Simulation summary

monoclinic CuF2
functional: r²SCAN
lattice constant a: 3.331 Å
lattice constant b: 4.528 Å
lattice constant c: 5.303 Å
cell angle β: 120.58 degrees
experimental value: a = 3.302, b = 4.56, c = 5.352 Å (295 K, powder X-ray diffraction, on the paper's own axes)